DFT-HSE06 gives SrHfF₆ [R3̄m] a calculated lowest direct band-gap energy E_dir of 8.993 eV. DFT-PBEsol predicts that AgRhS₂ [P3m1] has a ΔH_f of -0.33 eV per atom. DFT (LDA) predicts that Ir2As2TeSe [P21] has an average electron effective mass of 0.33 m0. vdW-DF3-opt1 predicts that IrPd2Al4 [Cmmm] (remark: doubtful: it includes the strain energy of another functional's geometry) has a ΔH_f of -0.80 eV per atom. MEAM (force field) gives rock-salt TiN [Fm-3m] (+1% biaxial strain in the (111) plane) (remark: without LO-TO splitting) a highest phonon wavenumber at q = 0 (without LO–TO splitting) of 535 cm⁻¹. MACE-MPA-0 (machine-learned potential) gives MgZnCdSnSe₄ [I4̄] a ΔH_f of -0.65 eV per atom. mBEEF predicts that NbZr₂TiN₄ [Pmm2] (lattice fixed to that of HfZr₂TiN₄) has a density of states N(E) averaged over approximately E_F ± 0.2 eV of 0.369 states/eV per atom. MACE-MPA-0 (machine-learned potential) predicts that BeZn4S3Se2 [R3m] has a volume of 20.5 Å³/atom. PET-OMat-S (machine-learned potential) predicts that Sr4SeS3 [Pm-3m] has a volume of 28.8 Å³/atom. HISS+SOC predicts that tetragonal CsN₃ [I4/mcm] has a calculated lowest direct band-gap energy E_dir of 5.993 eV. DFT-PBEsol gives Zn₂Al₃GaO₈ [R3̄m] (remark: doubtful) a directionally averaged hole effective mass (harmonic mean) of 0.850 m0. HSE06+D3(BJ) gives HfZrSe3Te [P3m1] a density of states N(E) averaged over approximately E_F ± 0.2 eV of 0.123 states/eV per atom. Experimentally, CdV2O6 (C2/m) has a volume of 12.01 Å³/atom (diffraction). SevenNet-l3i5+D3(BJ) (machine-learned potential) gives CdV₂O₆ [Amm2] a volume of 17.5 Å³/atom. PET-OMat-S (machine-learned potential) gives Sc2S2Te [P-3m1] a bulk modulus B of 66 GPa. PET-OMAD-S+D3(BJ) (machine-learned potential) gives Ti₂HgCl₄ [C2/m] a min. optical phonon freq. at Γ (imag. as negative) of 15.24 cm⁻¹. DFT-HSE06 predicts that ScPtGa [P6₃/mmc] has a C33 of 150.3 GPa, a C44 of 42.94 GPa, a Hill-averaged Poisson ratio of 0.313, a longitudinal sound speed in the polycrystalline material of 4.556 km/s, a speed of sound (shear waves, polycrystal) of 2.377 km/s and a Θ_D (elastic) of 307.4 K.